| Crystal | Space group | Case | Method | Remark | ω_max(Γ) [1/cm] | experiment |
|---|---|---|---|---|---|---|
| Ni2PdS4 | Cmmm | under 3 GPa pressure | PET-MAD-S 1.6 (machine-learned potential) | without LO-TO splitting | 342 | - |
| Ti3WN2 | Imm2 | - | PET-OMat-S (machine-learned potential) | without LO-TO splitting | 650 | - |
| Ga2CS | I-42d | -2.4% biaxial strain parallel to (100) | DFT (PBEsol) | without LO-TO splitting | 712 | - |
| strontium thioaluminate | I422 | - | DFT (PBEsol) | without LO-TO splitting | 506 | - |
| LaPd2Si | R-3m | - | optB88-vdW | without LO-TO splitting | 281 | - |
| BaSrZn | F-43m | - | HSE06 hybrid DFT | without LO-TO splitting | 94 | - |
| Ti3Ga2 | R-3m | - | DFT (PBEsol) | without LO-TO splitting | 269 | - |
| MgSc3O | Pm-3m | - | optB88-vdW | without LO-TO splitting | 412 | - |
| RbYS2 | R-3m | - | r2SCAN meta-GGA | without LO-TO splitting | 273 | - |
| V2MoN3 | R32 | - | r2SCAN meta-GGA | without LO-TO splitting | 647 | - |
| Zr2Al | P63/mmc | fixed Ti2Al cell | DFT (PBEsol) | without LO-TO splitting | 404 | - |
| CaGa2Se2Te2 | Cccm | - | DFT (PBEsol) | without LO-TO splitting | 262 | - |
| Ta3CrMo2 | P4/mmm | - | PET-OMat-S (machine-learned potential) | without LO-TO splitting | 255 | - |
| Zr2TaSiC4 | P3m1 | +3% (11-20) biaxial strain, out-of-plane dimension fixed | DFT (PBEsol) | without LO-TO splitting | 704 | - |
| lead selenide | P21/m | under 1.5 GPa pressure | r2SCAN meta-GGA | without LO-TO splitting | 166 | - |
| In2BP3 | I-4m2 | +3% strain applied along the [001] axis | DFT (PBEsol) | without LO-TO splitting | 602 | - |
| skippenite (Bi2Se2Te) | - | - | GFN1-xTB (tight binding) | without LO-TO splitting | 208 | highest zone-centre phonon 159 cm⁻¹ (rhombohedral tetradymite-type, 300 K, polarised micro-Raman) |
| Rb2CaMgF6 | Fm-3m | - | HISS | without LO-TO splitting | 478 | - |
| Sr2AgO2Br | R-3m | - | r2SCAN meta-GGA | without LO-TO splitting | 537 | - |
| Rb2ZrCl2I4 | C2/m | +0.5% biaxial strain in the (001) plane | HSE06 hybrid DFT | without LO-TO splitting | 308 | - |
| LiHfIrGe | F-43m | +1.5% shear strain between [001] and [110] | r2SCAN meta-GGA | without LO-TO splitting | 402 | - |
| HgPSeS2 | C2/m | fixed ZnPSeS2 cell | rVV10 | without LO-TO splitting | 552 | - |
| BaPtAs2 | P2/m | - | MACE-MPA-0 (machine-learned potential) | without LO-TO splitting | 204 | - |
| IrPt3 | P4/mmm | - | PET-OMAD-S (machine-learned potential) | without LO-TO splitting | 196 | - |